Calculated properties

niobium oxide (Nb2O5) in Cmmm, uniaxial [001] strain of +1%; GGA-PBEsol; volume per atom: 13.9 Å³/atom [lab value: unstrained Nb2O5 (C2/c): volume 11.91 Å³/atom (diffraction)]
tungsten titanium silicide (WTiSi2) in P-6m2; SCAN; volume per atom: 14.7 Å³/atom
Sn3SeO6 in P-1, -1.6% biaxial strain in the (001) plane; rev-vdW-DF2; volume per atom: 16.2 Å³/atom
barium titanium zirconium oxide (Ba2TiZrO6) in P4/mmm; GGA-PBEsol; volume per atom: 13.7 Å³/atom
HfSi4C5 in R3m; GGA-PBEsol; volume per atom: 11.3 Å³/atom
platinum palladium silicide (PtPdSi2) in Pmc21; GGA-PBE; volume per atom: 15.3 Å³/atom
NiAs-type TiS, uniaxial [0001] strain of -1.6%; GGA-PBEsol; volume per atom: 14.2 Å³/atom [lab value: unstrained TiS (P63/mmc): volume 15.18 Å³/atom (diffraction)]
tin chloride (SnCl3) in P-31m; rev-vdW-DF2; volume per atom: 27.2 Å³/atom